The (110) surface of NbRh (P4/mmm) (10.0 Å film) was studied in r²SCAN+rVV10, where its density of states within about 0.2 eV of the Fermi level equals 0.935 states/eV per atom.
Within DFT-PBE, the (1 0 0) surface of ZrTiSi$_2$ (zirconium titanium silicide) (Pmn2$_1$) (5.6 Å film) is found to have a density of states within about 0.2 eV of the Fermi level of 0.543 states/eV per atom.
Within DFT-r2SCAN, the (0 1 0) surface of VWSi$_4$ (vanadium tungsten silicide) (Cmmm) (15.6 Å film) is found to have a density of states within about 0.2 eV of the Fermi level of 0.486 states/eV per atom.
CdO (Fm-3m) was studied in PW91, where its density of states within about 0.2 eV of the Fermi level equals 0.036 states/eV per atom.
The (11-20) surface of TlIn (R-3m) (8.7 Å film) was studied in LDA (VWN), where its density of states within about 0.2 eV of the Fermi level equals 0.572 states/eV per atom.
The (11$\bar{2}$0) surface of IrPtAu$_2$ intermetallic (P$\bar{6}$m2) (8.3 Å film) was studied in DFT-PBE (remark: doubtful), where its density of states within about 0.2 eV of the Fermi level equals 1.119 states/eV per atom.
Within DFT-PBEsol, L10 NiCu (P4/mmm) (remark: doubtful) is found to have a density of states within about 0.2 eV of the Fermi level of 1.088 states/eV per atom.
Within DFT-PBE, L10 PtFe is found to have a density of states within about 0.2 eV of the Fermi level of 0.626 states/eV per atom, a mean Fermi velocity of 5.194 10⁵ m/s, a spin polarisation near the Fermi level of -35.63 % and a largest spin moment on one atom of 2.900 μB. As measured, it has an ordered moment of 2.8 μB (for Fe, by neutron diffraction, on a bulk sample).
Within DFT-PBE, AgFeAs (silver iron arsenide) (P4/nmm) (remark: doubtful) is found to have a density of states within about 0.2 eV of the Fermi level of 0.458 states/eV per atom.
the (1 1 1) fcc Ba surface (7.1 Å film) was studied in DFT (LDA), where its density of states within about 0.2 eV of the Fermi level equals 1.905 states/eV per atom.
Within DFT-r2SCAN, FeCo$_2$ intermetallic (Cmcm) is found to have a density of states within about 0.2 eV of the Fermi level of 0.875 states/eV per atom, a spin polarisation near the Fermi level of -72.43 % and a largest spin moment on one atom of 2.808 μB.
A (111) film of TiCo3 (about 8 Å thick) was studied in DFT (LDA), where its density of states within about 0.2 eV of the Fermi level equals 1.393 states/eV per atom, its spin polarisation near the Fermi level equals -26.51 % and its largest spin moment on one atom equals 1.080 μB.